{"compound": "ordered PbSe0.75Te0.25", "space_group": "C2/m, monoclinic", "method": "hybrid DFT (HSE06)", "calculated max. energy gap near E_F [eV]": 0.814, "calculated energy gap between occupied and unoccupied states [eV]": 0.814}
{"compound": "orpiment (arsenic trisulfide)", "space_group": "P21/c, monoclinic", "method": "r²SCAN+D3(BJ)", "a [Å]": 4.289, "unit-cell parameter b [Å]": 9.625, "c lattice constant [Å]": 12.19, "experimental value": "a = 4.263, b = 9.606, c = 12.184 Å (monoclinic alpha (orpiment), 300 K, P21/c setting, synchrotron powder XRD, on the paper's own axes)"}
{"compound": "Cu1 Hf1 In1 Ni1", "space_group": "P-3m1, trigonal", "system": "Nb dopant on a Hf site, 1 out of 8", "method": "DFT (PBEsol)", "ΔE_sub [eV]": 0.96}
{"compound": "Al1 Hf5 Sn2", "space_group": "C2/c, monoclinic", "system": "neutral Hf-site vacancy (6-fold site), 32 atoms/cell", "method": "HSE12s", "density of states N(E) averaged over approximately E_F ± 0.4 eV [states/eV per atom]": 0.715}
{"compound": "Ag2HgBr2I2", "space_group": "C2", "system": "Cu substituting for Ag (site 1 of 2), 1 in 10", "method": "BEEF-vdW", "remark": "doubtful: it includes the strain energy of another functional's geometry", "ΔE_sub [eV]": 0.24}
{"compound": "Bi1 Ga1 Sb2 Se6", "system": "Cd dopant on a Ga site in a sheet, 1 out of 4", "method": "DFT (r2SCAN)", "calculated max. energy gap near E_F [eV]": 0.873, "calculated energy gap between occupied and unoccupied states [eV]": 0.000}
{"compound": "Mo4 Ta3", "space_group": "R-3m, rhombohedral", "method": "SCAN+rVV10", "calculated bandgap [eV]": 0.00}
{"compound": "CaPd3Si2", "space_group": "Imm2", "system": "Ge substituting for Si (site 2 of 2), 1 in 12", "method": "BEEF-vdW", "remark": "doubtful: it includes the strain energy of another functional's geometry", "ΔE_sub [eV]": 0.25}
{"compound": "Co2 Si3 V1", "space_group": "R3m, rhombohedral", "system": "Mn dopant on a Co site (next to 5 Si and 3 V), 1 out of 8", "method": "MACE-MPA-0 (machine-learned potential)", "ΔE_sub [eV]": 0.53}
{"compound": "Fe1 Ru5 Sn6", "space_group": "C2/m, monoclinic", "method": "DFT (PBEsol)", "mean interatomic distance between iron and its 10 nearest neighbouring atoms [Å]": 2.726, "mean interatomic distance between ruthenium and its 10 nearest neighbouring atoms [Å]": 2.737}
{"compound": "Cd2 Hg3 Mg1 S8 Zn2", "space_group": "C2, monoclinic", "method": "DFT (r2SCAN)", "mean interatomic distance between mercury and its 4 nearest neighbouring atoms [Å]": 2.569, "mean interatomic distance between magnesium and its 4 nearest neighbouring atoms [Å]": 2.452}
{"compound": "WPd3", "space_group": "I4/mmm", "system": "(100) surface, 5.8 Å film", "method": "TM", "density of states N(E) averaged over approximately E_F ± 0.2 eV [states/eV per atom]": 1.103}
{"compound": "Ca1 La2 P1 (11-20) surface", "space_group": "R-3m, rhombohedral", "system": "4.0 Å slab", "method": "r²SCAN+SOC", "specific surface energy [J m⁻²]": 0.80}
{"compound": "Sc2ZnO4", "space_group": "R3m", "method": "DFT (r2SCAN)", "a [Å]": 6.233, "c lattice constant [Å]": 14.79}
{"compound": "K2NaMnCl6", "space_group": "I4/m", "system": "Ba substituting for K, 1 in 6", "method": "r²SCAN+rVV10", "M_tot per cell [μB]": 13, "largest single-site spin moment (m_max) [μB]": 4.130}
{"compound": "Co5 Mn1 Ni2", "space_group": "P4/mmm, tetragonal", "system": "neutral Ni-site vacancy (next to 12 Co), 32-atom cell, chemical potentials of the pure elements", "method": "DFT (r2SCAN)", "formation enthalpy [eV]": 1.55}
{"compound": "Sc3VRu4", "space_group": "P4/mmm", "method": "r²SCAN+SOC", "density of states N(E) averaged over approximately E_F ± 0.4 eV [states/eV per atom]": 0.545}
{"compound": "Au6 Ca1 Ge2", "space_group": "P4/mmm, tetragonal", "method": "rMS-RPBEl", "density of states N(E) averaged over approximately E_F ± 0.4 eV [states/eV per atom]": 0.309}
{"compound": "Au3 Cu1", "space_group": "Pmmn, orthorhombic", "system": "Hg dopant on an Au site (site 2 of 2), 1 out of 24", "method": "DFT (PBEsol)", "ΔE_sub [eV]": 0.14}
{"compound": "Co1 Si1 V1", "space_group": "R-3m, rhombohedral", "system": "neutral vanadium interstitial, 24 atoms/cell", "method": "DFT (r2SCAN)", "largest displacement magnitude among host-lattice atoms [Å]": 0.137}
{"compound": "Hf1 S4 Sr2 (100) surface", "space_group": "Pbam, orthorhombic", "system": "10.9 Å slab", "method": "rev-vdW-DF2", "EA [eV]": 4.03}
{"compound": "K1 Tl1", "system": "(11-20) film, film thickness ~11 Å", "method": "HISS+SOC", "EA [eV]": 2.43}
{"compound": "Ge1 K2 Mg1 S4 (100) surface", "space_group": "I-42m, tetragonal", "system": "7.6 Å slab", "method": "DFT (PBEsol)", "EA [eV]": 3.21}
{"compound": "Cu2 Mg1 Y1", "space_group": "Fm-3m, cubic", "method": "DFT (r2SCAN)", "a [Å]": 6.617}